DFT results

Compound  Symmetry  System  expt.  Theory  Remark  Result
Ti6Co4CuAg  I4/mmm  -  -  DFT-r2SCAN  -  electronic DOS in a window of about ±0.4 eV centered on the Fermi energy 0.812 states/eV per atom; degree of spin polarisation around EF 41.91 %; highest Γ-point phonon frequency of the simulation cell 297.3 cm^-1; highest spin moment of any atom 1.367 μ_B; energy of mixing ΔE_mix (reference states: Ti3Co2Cu and Ti3Co2Ag, both in space group P4/mmm) 27.07 meV per atom
γ-H4NBr  -  +0.75% strain applied along the [100] axis  unstrained H4NBr (P4/nmm): volume = 11.70 Å³/atom (diffraction)  r²SCAN+D3(BJ)  -  atomic volume 10.9 Å3/atom
Au2ZnGeS4  I-4  -  -  DFT (LDA)  -  atomic volume 20.4 Å3/atom
Pd2In  Fd-3m  with the lattice vectors of Ni2In  -  DFT (LDA)  -  calculated energy band gap 0.00 eV
GdIr2Ga2  I4/mmm  -  -  MS-B86bl  -  electronic DOS in a window of about ±0.2 eV centered on the Fermi energy 0.466 states/eV per atom; degree of spin polarisation around EF -10.84 %; highest spin moment of any atom 6.890 μ_B
BaPt4Cd  F-43m  -  -  DFT-r2SCAN  -  density 14.56 g/cm³; mean nearest-neighbour distance 2.894 Å; cell parameter a 7.774 Å; average distance from the Cd site to its 16 nearest neighbors 3.257 Å
NaAgHgGeSSe3  P1  +2% (010) biaxial strain  -  DFT-HSE06  -  calculated direct band gap 1.251 eV; E(ε) − E(0) 2.700 meV per atom; direction-averaged in-plane stress σip (positive for tension) 0.806 GPa
VNb2  I4/mmm  -  -  DFT-HSE06  -  softest optical mode frequency at q = 0 (negative if unstable) 153.9 cm^-1
NaYPoTe  R-3m  -  -  DSH  -  calculated direct band gap 2.885 eV
Ba2CaF6  Immm  -  -  SevenNet-0 (machine-learned potential)  -  atomic volume 18.4 Å3/atom
Ti  P6/mmm  +0.75% uniaxial strain along [0001]  unstrained Ti (P63/mmc): volume = 17.64 Å³/atom (diffraction)  SCAN  -  atomic volume 17.0 Å3/atom
Ta2Ti2GeSi  P4mm  -  -  DFT-r2SCAN  -  calculated energy band gap 0.00 eV
ordered Cs0.5Li0.5I  P4/nmm  -1.5% strain applied along the [001] axis  -  GW (G0W0@r²SCAN)  -  calculated direct band gap 6.189 eV
Mo3Rh2Ni  P-6m2  -  -  DFT (LDA)  -  formation energy per atom -0.03 eV per atom
ZnSi  R-3m  -  -  DFT-PBEsol  -  ρλ figure of merit for c-axis transport 5.680 10⁻¹⁶ Ω m²
InB3Sb2As2  Amm2  -  -  DFT-HSE06  -  calculated energy band gap 0.00 eV
ordered Ga0.4Al0.6P  C2  with the lattice vectors of Ga2Al3As5  -  DFT-r2SCAN  -  mean nearest-neighbour distance 2.455 Å; average distance from the P site to its 4 nearest neighbors 2.457 Å
Ca2BrF3  Pn-3m  -  -  r²SCAN+D3(BJ)-ATM  -  electron band mass 0.55 mₑ
Rb3CuI2  Immm  +1.5% biaxial strain in the (001) plane  -  DD-RSH-CAM  -  calculated direct band gap 3.838 eV
ordered K0.5Na0.5GeH3  Pm  -  -  BLYP  -  calculated energy band gap 2.28 eV
ordered Sc0.5In0.5N  P4/nmm  -  -  MACE-MPA-0+D3(BJ) (machine-learned potential)  without LO-TO splitting  maximum zone-center phonon frequency (no LO-TO splitting) 606 cm^-1
RuNbCN  Amm2  -  -  PET-OMat-S (machine-learned potential)  without LO-TO splitting  maximum zone-center phonon frequency (no LO-TO splitting) 658 cm^-1
CdPbF6  R-3  -  -  DFT (LDA)  -  formation energy per atom -2.16 eV per atom
Mn2As (dimanganese arsenide)  P4/nmm  +3% axial strain along [100] at fixed cross-section  -  DFT-HSE06  -  net spin moment 2.96 μB per atom